monoclinic Al3B5N8 [Pm, #6], under 2 GPa by PBE+D3(BJ) -> electron effective mass 1.20 m_e
orthorhombic TaVO4 [Cmmm, #65] by PBE -> density of states within about 0.2 eV of the Fermi level 0.496 states/eV per atom, spin polarisation near the Fermi level 91.39 %, largest spin moment on one atom 1.938 μB
rhombohedral Li2TaNbO6 [R3, #146], uniaxial ε_[0001] = -2.25%, ε⊥ = 0 by PBEsol -> energy relative to the unstrained cell 4.746 meV/atom, uniaxial stress, positive in tension -5.953 GPa
SnGe [P63mc] by r2SCAN+SOC -> volume 28.7 Å³/atom
rhombohedral InGaSSe [R3m, #160] by LDA -> hole mass (harmonic mean over directions) 0.221 m_e
monoclinic SiO2 [C2, #5], under 2.5 GPa by Vashishta (force field) -> volume 15.8 Å³/atom [experiment: SiO2 (P3121) at ambient pressure: volume 12.58 Å³/atom (diffraction)]
tetragonal TlGaAl2Sb4 [P-4m2, #115] by PBE -> density 5.265 g/cm³, mean distance to the nearest neighbour 2.730 Å, lattice constant a 4.485 Å, lattice constant c 12.78 Å, mean distance from the Tl site to its 4 nearest neighbours 2.889 Å
orthorhombic W2Si3Ge [Amm2, #38], ε_biax = +2.4% in the (001) plane by PBEsol -> density of states within about 0.2 eV of the Fermi level 0.117 states/eV per atom, energy relative to the unstrained cell 23.59 meV/atom, mean in-plane stress, positive in tension 10.99 GPa
monoclinic SnSi5C6 [Cm, #8] by GFN1-xTB (tight binding) -> bulk modulus 197 GPa
monoclinic B2NSb [C2/m, #12] by vdW-DF-cx (remark: doubtful) -> density of states within about 0.2 eV of the Fermi level 0.086 states/eV per atom
cubic Cs4I3Br [Im-3m, #229] by PBE -> mean electronic relative permittivity 3.122, long-wavelength refractive index (mean over directions) 1.767, birefringence (extraordinary less ordinary index) 0.000
CsCl-type LiAu by SCAN (remark: doubtful: it includes the strain energy of another functional's geometry) -> formation energy -0.62 eV/atom
trigonal ScGe2GaTe5 [P3m1, #156], at the lattice parameters of ScGe2SbTe5 by r2SCAN -> density of states within about 0.2 eV of the Fermi level 0.330 states/eV per atom
tetragonal HfNbZrTiO8 [I-4, #82] by PBE -> largest spin moment on one atom 0.396 μB
BaSi [Cmcm], +3% biaxial strain in the (001) plane, other dimensions held by SevenNet-0 (machine-learned potential) -> energy relative to the unstrained cell 11.29 meV/atom, mean in-plane stress, positive in tension 1.829 GPa
4H-ZnS by PBE+D3(BJ) (remark: doubtful: it includes the strain energy of another functional's geometry) -> formation energy -0.91 eV/atom [experiment: ZnS (phase not stated): formation enthalpy -202.9 kJ/mol (298 K)]